We ran LDA on TiZrN2 (space group P-6m2) (+2% biaxial strain in the (10-10) plane) and found that its DOS within ~0.2 eV of E_F is 0.297 states/eV per atom, its mean Fermi velocity ⟨v_F⟩ is 5.066 10⁵ m/s, its E_strain is 15.17 meV per atom and its direction-averaged in-plane stress σ_ip (positive for tension) is 11.56 GPa.
When AgIn5Te8 (space group C2) (at 3 GPa) is calculated with PBEsol, the maximum distance from In to its first-shell neighbors is 2.835 Å and the (V − V_0)/V_0 is -8.288 %.
When AuIn2SbSn2 (space group No. 160) is calculated with PET-MAD-S 1.6 (machine-learned potential), the enthalpy of formation is 0.0 eV per atom.
We ran LAK on fluorite-type lead fluoride (biaxially strained by -1.5% in the (111) plane) and found that its average volume per atom is 18 Å³ per atom. As measured, unstrained PbF2 (Fm-3m) has a volume of 17.38 Å³/atom (diffraction).
We ran CHGNet 0.3.0 (machine-learned potential) on LuFeCrO4 (space group R3m) (+1.2% uniaxial strain along [0001]) and found that its average volume per atom is 13 Å³ per atom.
When quartz-type boron phosphate (space group No. 152) (biaxially strained by +2% in the (0001) plane) is calculated with HSE06@PBE, the theoretical min. direct gap is 9.236 eV.
When GeSi3C3Sn (space group R3m) is calculated with vdW-DF-cx, the DOS within ~0.2 eV of E_F is 0.249 states/eV per atom.
When Nb3Te4 (space group No. 176) (biaxially strained by +1.5% in the (0001) plane) is calculated with PBE, the average volume per atom is 27 Å³ per atom. In experiments on unstrained Nb3Te4 (P63/m), the volume is 25.69 Å³/atom (diffraction).
We ran PET-OMAD-S (machine-learned potential) on α-alumina (under 7.5 GPa) and found that its average volume per atom is 8 Å³ per atom. In the lab, Al2O3 (R-3c) at ambient pressure shows a volume of 8.50 Å³/atom (diffraction).
We ran MACE-MPA-0 (machine-learned potential) on AlGa2InO6 (space group No. 8) ([001]–[010] shear strain: +2.25%) and found that its E_strain is 0.697 meV per atom and its σ_shear is 0.849 GPa.
We ran r2SCAN on Ir2Ni6GeSi7 (space group Pm) (+0.5% biaxial strain in the (001) plane) and found that its lattice parameter a is 5.223 Å, its b-axis lattice constant is 3.430 Å, its cell length c is 11.46 Å, its crystallographic density D_x is 8.133 g/cc, its ⟨d_NN⟩ is 2.313 Å and its minimum distance from Ir to its nearest neighbors is 2.334 Å.
When a 2D sheet of ordered W0.5Mo0.5S2 (-2% in-plane uniaxial strain perpendicular to the shortest lattice vector) is calculated with r2SCAN, the lattice parameter a is 3.200 Å, the b-axis lattice constant is 5.406 Å, the ⟨d_NN⟩ is 2.391 Å, the distance between the outermost atomic planes is 3.128 Å, the minimum distance from S to its nearest neighbors is 2.386 Å and the maximum distance from S to its first-shell neighbors is 2.409 Å.
We ran PBE on M'-YTaO4 (space group P2/c) (-2.25% biaxial strain in the (001) plane, other dimensions held) and found that its electron band mass is 1.74 mₑ.
We ran MACE-MPA-0 (machine-learned potential) on ordered Cd0.8Zn0.2Te (space group No. 8) and found that its enthalpy of formation is -0.5 eV per atom.
We ran PBEsol on PdPtSe4 (space group No. 14) (-0.8% uniaxial strain parallel to [001]) and found that its E_strain is 0.809 meV per atom and its uniaxial stress σ (positive in tension) is -1.425 GPa.
We ran WC on a 2D sheet of Nb3Se4 (at the lattice parameters of Bi3Se4) and found that its E_vac − E_F is 4.4 eV.
When MnZn3 (space group No. 123) (biaxially strained by +1.6% in the (001) plane) is calculated with PET-OMat-S (machine-learned potential) (remark: doubtful), the E_strain is 3.229 meV per atom and the direction-averaged in-plane stress σ_ip (positive for tension) is 2.201 GPa.
When a sheet of ScTeCl (+2% uniaxial strain along a shortest lattice vector) is calculated with LDA, the E_vac − E_VBM is 7.0 eV.
We ran SCAN on ZrSe2 (space group P63/mmc) (remark: doubtful: it includes the strain energy of another functional's geometry) and found that its ΔE relative to P42/nmc is -115.4 meV per atom.
When cubic barium zirconate (space group No. 221) (biaxially strained by +1.5% in the (001) plane) is calculated with PET-MAD-S 1.6+D3(BJ) (machine-learned potential), the average volume per atom is 15 Å³ per atom. In the lab, unstrained BaZrO3 (Pm-3m) shows a volume of 14.73 Å³/atom (diffraction).
We ran PBEsol+D3(BJ) on I-gold(I) bromide (space group No. 141) and found that its average volume per atom is 25 Å³ per atom. Experiment gives AuBr (I41/amd) a volume of 27.85 Å³/atom (diffraction).
We ran PET-OMat-S (machine-learned potential) on PtTe4V (space group No. 10) (under 4 GPa) and found that its average volume per atom is 25 Å³ per atom.
We ran PBEsol on PdRu4Si (space group No. 187) and found that its magnetic moment per atom is 0.1 μ_B/atom.
When Cl3CsIn (space group No. 194) is calculated with PBE, the average volume per atom is 34 Å³ per atom.